{"compound": "CuAu-ordered CuInSe2", "method": "PBEsol", "shear modulus (Hill average) [GPa]": 22.35, "Young's modulus (Hill average) [GPa]": 60.00, "energy relative to the I-42d structure [meV/atom]": 2.53, "Poisson's ratio (Hill average)": 0.343, "longitudinal speed of sound in a polycrystal [km/s]": 4.017, "transverse speed of sound in a polycrystal [km/s]": 1.966, "experiment": "CuInSe2 (I-42d): shear modulus 21.81 GPa (polycrystal, 295 K, from pulse-echo speeds of sound), Poisson's ratio 0.35 (polycrystal, 295 K, from pulse-echo speeds of sound); CuInSe2 (chalcopyrite, I-42d): Young's modulus 68.8 GPa (ultrasound); CuInSe2 (diamond-like, I-42d): longitudinal speed of sound 3.77 km/s (literature experiment), transverse speed of sound 2.1 km/s (literature experiment)"}
{"compound": "hexagonal K3Bi", "space_group": "P63/mmc", "method": "HSE06@PBE", "calculated smallest direct gap [eV]": 0.608}
{"compound": "rhombohedral Bi1 La1 Mg2 O6", "space_group": "R-3, no. 148", "method": "PBEsol", "mean electron mass [electron masses]": 0.54}
{"compound": "monoclinic Hg2 I2 O4 P1 Sb1", "space_group": "Pm, no. 6", "method": "r²SCAN+D3(BJ)", "energy of formation [eV per atom]": -0.94}